Computed values

We ran GGA-PBEsol on Ti6Ni16Ge7 in Fm-3m (+2.4% biaxial strain in the (110) plane) and found that its density is 7.866 g/cm³, its mean distance to the nearest neighbour is 2.383 Å, its shortest distance from Ti to its first shell of neighbours is 2.610 Å, its longest distance from Ti to its first shell of neighbours is 3.436 Å and its strain normal to the (110) plane is -2.026 %.
When C49 TiSi2 is calculated with GGA-PBE, the density of states within about 0.2 eV of the Fermi level is 0.262 states/eV per atom.
We ran r2SCAN+D3(BJ) on W4Se3Te5 in Pm (+0.5% biaxial strain in the (001) plane) and found that its longest distance from W to its first shell of neighbours is 2.855 Å and its strain normal to the (001) plane is -0.373 %.
We ran PET-OMAD-S (machine-learned potential) on ZrHfN2 in P-6m2, no. 187 (-0.5% [1-100] uniaxial strain) and found that its energy relative to the unstrained cell is 0.329 meV/atom and its uniaxial stress, positive in tension is -1.889 GPa.
When HfC in P63mc, no. 186 is calculated with GGA-PBEsol, the density is 10.21 g/cm³, the mean distance to the nearest neighbour is 2.153 Å, the lattice constant a is 3.572 Å, the lattice constant c is 22.42 Å and the mean distance from the Hf site to its 4 nearest neighbours is 2.161 Å. Experiment gives HfC (fcc, Fm-3m) a density of 12.67 g/cm³.
We ran PW91 on GaInN2 in P3m1, no. 156 and found that its computed smallest direct gap is 0.227 eV. As measured, In0.5Ga0.5N (alloy, wurtzite, P63mc) has a band gap of 1.75 eV (film, 295 K, optical absorption).
We ran GGA-PBE on CuF in P63/mmc, no. 194 and found that its mean Fermi velocity is 1.435 10⁵ m/s.
When a 2D sheet of InTe is calculated with GGA-PBE, the computed band gap is 1.33 eV.
We ran LDA on Ti3MoCN3 in Amm2 (remark: doubtful: it includes the strain energy of another functional's geometry) and found that its formation energy is -1.55 eV/atom.
When WMoN2 in P-6m2 (+1% biaxial strain in the (0001) plane) is calculated with rSCAN, the density of states within about 0.2 eV of the Fermi level is 0.546 states/eV per atom and the mean Fermi velocity is 6.148 10⁵ m/s.
When CaGeCl4 in P4/nmm is calculated with rev-vdW-DF2, the density is 2.936 g/cm³, the mean distance to the nearest neighbour is 2.636 Å, the lattice constant a is 5.109 Å, the lattice constant c is 11.03 Å and the mean distance from the Ca site to its 13 nearest neighbours is 3.343 Å.
When In4SeS3 in P3m1, no. 156 is calculated with LDA, the volume is 25.6 Å³/atom.
When AlFeLa2O6 in P4/mmm, no. 123 (at 6 GPa) is calculated with GGA-PBE, the volume is 10.9 Å³/atom.
We ran SevenNet-0 (machine-learned potential) on Al in Fm-3m, no. 225 and found that its shear modulus (Hill average) is 22.25 GPa, its Young's modulus (Hill average) is 61.13 GPa, its Poisson's ratio (Hill average) is 0.374, its longitudinal speed of sound in a polycrystal is 6.368 km/s, its transverse speed of sound in a polycrystal is 2.859 km/s and its elastic Debye temperature is 377.4 K. When it is measured, the shear modulus is 27 GPa (fcc), the Young's modulus is 69 GPa (wire), the Poisson's ratio is 0.345 (293 K, isotropic aggregate), the longitudinal speed of sound is 6300 m/s (mean value), the transverse speed of sound is 3.13 km/s and the Debye temperature is 398 K (fcc).
When WPdSe4 in P2/m, no. 10 is calculated with rev-vdW-DF2, the density of states within about 0.2 eV of the Fermi level is 0.592 states/eV per atom.
When VTi3Si2Ge2 in Pmmm, no. 47 (at 4 GPa) is calculated with GGA-PBE, the density of states within about 0.2 eV of the Fermi level is 0.659 states/eV per atom.